* GaNbO4 in P2/c, (001) surface, 4.9 Å film: r2SCAN+D3(BJ)-ATM calculated Eg (direct) 3.081 eV
* Be2SnGeP4 in I-4, (100) surface, 10.5 Å film: hybrid DFT (HSE06) (remark: doubtful: the cells may differ in a second way, such as a distortion that only some of them made, so their differences needn't come from the stated change) calculated Eg (direct) 1.505 eV
* InAl5As6(100) surface in C2, t_film = 12.2 Å: EV93 calculated Eg (direct) 1.318 eV
* ordered In0.6Al0.4P0.6As0.4(100) surface in Imm2, t_film = 8.2 Å: hybrid DFT (HSE06) calculated Eg (direct) 1.975 eV
* CsZnInP2(010) surface in C2/m, t_film = 8.3 Å: hybrid DFT (HSE06) calculated Eg (direct) 1.316 eV
* RaCa2As2(11-20) surface in P-3m1, t_film = 12.2 Å: vdW-DF-cx calculated Eg (direct) 0.918 eV
* YSc2InN4 in Imma: hybrid DFT (HSE06) calculated Eg (direct) 1.880 eV
* TiO2 (titanium(IV) oxide) in Pnma, (001)-oriented surface, t_film = 4.5 Å: WC calculated Eg (direct) 2.061 eV [measured: bulk TiO2 (anatase, I41/amd): smallest direct gap = 3.98 eV (experiment quoted from earlier work)]
* HfTiSnS6 in Cm, sheet, 2 layers: HISS calculated Eg (direct) 2.151 eV, reciprocal of the direction-averaged inverse hole effective mass 0.398 m₀
* YCuO3(100) surface in Pnma, t_film = 12.4 Å: DFT (r2SCAN) calculated Eg (direct) 0.469 eV
* Rb2HfCl6 (rubidium hexachlorohafnate) in R-3, (0001)-oriented surface, t_film = 11.6 Å: hybrid DFT (HSE06) calculated Eg (direct) 5.559 eV
* KHO(010) surface in P2_1/c, t_film = 3.9 Å: hybrid DFT (HSE06) calculated Eg (direct) 4.315 eV
* In2GaTeSe2 in Cm, 2D sheet, 1 layer thick: DFT (LDA) calculated Eg (direct) 1.299 eV
* Ba2TiS3Se(010) surface in Immm, t_film = 9.8 Å: DFT (r2SCAN) calculated Eg (direct) 0.851 eV
* ordered W0.4Mo0.6SSe in Cm: rVV10 calculated Eg (direct) 1.399 eV
* layered LiRhO2(11-20) surface, t_film = 4.6 Å: hybrid DFT (HSE06) (remark: doubtful: the run may have ended in a false, metastable or unconverged electronic or spin state) calculated Eg (direct) 0.387 eV
* MgCd5Te6 in Cm, (010) surface, 20.6 Å film: r2SCAN+D3(BJ)-ATM calculated Eg (direct) 1.768 eV
* Ag2GeTe3 in Cc: HSEsol+SOC calculated Eg (direct) 0.161 eV
* SrV2O6 (strontium metavanadate) in C2/m, (110)-oriented surface, t_film = 13.4 Å: hybrid DFT (HSE06) (remark: doubtful: the cells may differ in a second way, such as a distortion that only some of them made, so their differences needn't come from the stated change) calculated Eg (direct) 3.881 eV
* Pb4O2SBr2 in C2/m: hybrid DFT (HSE06) calculated Eg (direct) 2.439 eV, reciprocal of the direction-averaged inverse hole effective mass 1.092 m₀
* trigonal dilithium hexafluorozirconate(10-11) surface, t_film = 9.5 Å: HISS calculated Eg (direct) 9.691 eV
* Ag2HfCl6 in P-31m, 2D sheet, layer count 4: HISS+SOC calculated Eg (direct) 4.868 eV
* ordered GaP0.5As0.5(010) surface in P2_1/m, t_film = 9.8 Å: hybrid DFT (HSE06) calculated Eg (direct) 1.536 eV [measured: GaP0.5As0.5 (alloy, F-43m): smallest direct gap = 2.04 eV (polycrystal, 1e+17 carriers per cm³, 300 K, electroreflectance)]
* Sr2ZnO2I2 in I4/mmm, sheet, 2 layers: r2SCAN+D3(BJ) calculated Eg (direct) 3.431 eV
* LiBaGaP2 in C2/m: hybrid DFT (HSE06) calculated Eg (direct) 1.409 eV
* BaThSb2 in R-3m: hybrid DFT (HSE06) calculated Eg (direct) 0.730 eV
* Rb2ZrBr6, slab model of the (111) surface, ~12 Å thick, indexed on the ordered crystal's axes, outermost Rb replaced by Tl: hybrid DFT (HSE06) calculated Eg (direct) 3.857 eV
* Na2PtI6 in R-3: optB86b-vdW calculated Eg (direct) 1.249 eV
* ordered Hf0.5Zr0.5Se1.5Te0.5 in C2/m, 2D sheet, layer count 2: HISS calculated Eg (direct) 0.807 eV
* Mg2PbS3(11-20) surface in P-3m1, t_film = 5.7 Å: r2SCAN+D3(BJ) calculated Eg (direct) 0.553 eV
* Na2HgF4(010) surface in C2/m, t_film = 8.5 Å: hybrid DFT (HSE06) calculated Eg (direct) 3.904 eV
* TiGeO4 in C2/m, (100) surface, 14.0 Å film: r2SCAN+D3(BJ) calculated Eg (direct) 2.664 eV